Simulation summary

[CAM-B3LYP] famatinite-type In3GaAs4 (I-42m): calculated band gap = 2.6 eV [measured: In3GaAs4 (alloy, F-43m): band gap 0.57 eV (13 K, photoluminescence)]
[DFT (r2SCAN)] Ta2O5 (tantalum pentoxide) (C2/m, no. 12), at 3 gigapascals: calculated band gap = 2.6 eV [measured: Ta2O5 (phase not stated) at ambient pressure: band gap 3.9 eV]